Band gap: calculated and measured

FeSi-type RuSi (P213)
- expt.: 0.31 eV (activated resistivity)
- expt.: 0.26 eV (electrical transport)
- calculated, HSE06: 0.75 eV
- calculated, PBE: 0.23 eV
- calculated, GW (G0W0@HSE06): 0.60 eV
- calculated, PBE0: 1.40 eV
- calculated, r2SCAN: 0.29 eV

Cd2Os2O7 (Fd-3m)
- expt.: 0.08 eV (pyrochlore, resistivity)
- calculated, LDA: 0.00 eV
- calculated, PBE: 0.00 eV
- calculated, r2SCAN: 0.36 eV
- calculated, HSE06: 1.56 eV
- calculated, PBEsol: 0.00 eV

Cs2AgBiBr6 (Fm-3m)
- expt.: 2.19 eV (elpasolite (double perovskite), powder, indirect)
- expt.: 2.1 eV (cubic double perovskite (elpasolite), powder, diffuse reflectance UV-vis)
- expt.: 2.12 eV (cubic double perovskite, single crystal, 300 K, UV-visible absorption)
- expt.: 1.96 eV (indirect)
- calculated, LDA: 1.01 eV
- calculated, r2SCAN: 1.65 eV
- calculated, PBEsol: 1.10 eV
- calculated, PBE: 1.30 eV
- calculated, GW (G0W0@r2SCAN): 2.63 eV

Bi4Ge3O12 (I-43d)
- expt.: 4.1 eV (eulytite, 298 K, approximate)
- calculated, GW (G0W0@r2SCAN): 5.63 eV
- calculated, r2SCAN: 4.18 eV
- calculated, HSE06: 4.97 eV
- calculated, LDA: 3.63 eV
- calculated, PBE: 3.51 eV